Computed values

Calculations on a Zr_Ce center in ceria (ceric oxide) (1/8 substitution) with PBEsol0 yield a calculated largest spacing between adjacent energy levels near the Fermi level of 4.113 eV and a calculated occupied-unoccupied gap of 4.113 eV. Measurements on undoped CeO2 (fluorite, Fm-3m) find a band gap of 3.23 eV (diffuse reflectance).
With DFT-r2SCAN, we obtain for the B1 aluminium nitride(001) surface (6.1 Å thick) a mean NN distance of 2.002 Å, a film thickness t from the outermost nuclear positions of 4.114 Å and a smallest interatomic separation of 1.987 Å.
With SevenNet-l3i5 (machine-learned potential), we obtain for a neutral Sb-on-As antisite (site 1 of 4) in Ga3As2Sb (space group Cm) (36-atom cell, from the pure elements) a formation energy E_f of 0.49 eV.
Calculations on NbC (columbium carbide) (space group F4̄3m) with DFT-PBE yield a volume of 14.1 Å³ per atom. Experiment gives NbC (Fm-3m) a volume of 11.16 Å³/atom (diffraction).
With DFT-PBEsol, we obtain for a Geᵢ⁰ center in chalcopyrite zinc germanium diarsenide (space group I4̄2d) (simulation box of 32 atoms) a calculated occupied-unoccupied gap of 0.152 eV.
Calculations on a V_Ag⁰ center in 2H-silver aluminium oxide (32-atom host supercell, chemical potentials taken from the elemental phases) with DFT-PBEsol yield a formation energy E_f of 1.36 eV.
With SevenNet-0 (machine-learned potential), we obtain for Nb1 O6 Sr2 Ti1 (space group Fm3̄m) (remark: doubtful: the cell and its end members may not have kept one structure) an excess enthalpy over a mechanical mixture of Pm3̄m SrNbO₃ and Pm3̄m SrTiO₃ of -6.527 meV atom⁻¹.
Calculations on the (101̄1) surface of Li₂ZrN₂ (lithium zirconium nitride) (space group P3̄m1) (5.0 Å thick) with DFT-r2SCAN (remark: doubtful: it includes the strain energy of another functional's geometry) yield an E_surf of 1.42 J/m².
With DFT-PBEsol, we obtain for an Au_Mg center (site 2 of 2) in Ge1 Mg1 O5 Ti1 (space group Amm2) (1/6 substitution) a net spin magnetic moment per cell of 1 μ_B and a largest atomic spin magnetic moment of 0.378 μ_B.
Calculations on Li2TaNbO6 (space group R3) with DFT-HSE06 yield a calculated VBM–CBM gap of 5.06 eV.
Calculations on the wurtzite aluminium arsenide(101̄0) surface (14.0 Å thick) with HSE06@PBE yield an electron affinity χ of 3.56 eV. As measured, AlAs (F-43m) has an electron affinity of 3.5 eV (approximate value).
With DFT-PBE, we obtain for Cd2 S3 Se1 Zn2 (space group Pmm2) a volume of 23.8 Å³ per atom.
Calculations on a Ba_Sr⁰ center in Ba1 In2 O5 Sr1 (space group Cc) (36-atom host supercell, chemical potentials taken from the elemental phases) with SevenNet-l3i5 (machine-learned potential) yield a formation energy E_f of 0.39 eV.
Calculations on InP (indium monophosphide) with SevenNet-l3i5 (machine-learned potential) yield a volume of 26.4 Å³ per atom. Experiment gives it a volume of 25.03 Å³/atom (diffraction).
Calculations on the Ag1 Al3 Co1 Ni1(112̄0) surface (space group P3m1) (4.2 Å thick) with DFT-PBE yield an E_surf of 1.28 J/m².
With DFT-PBE, we obtain for the Mo1 Nb1 Pd2 Si2(100) surface (space group Pmn2₁) (5.6 Å thick) a mean density of states in a window of roughly ±0.2 eV centred on EF of 0.800 states/eV per atom.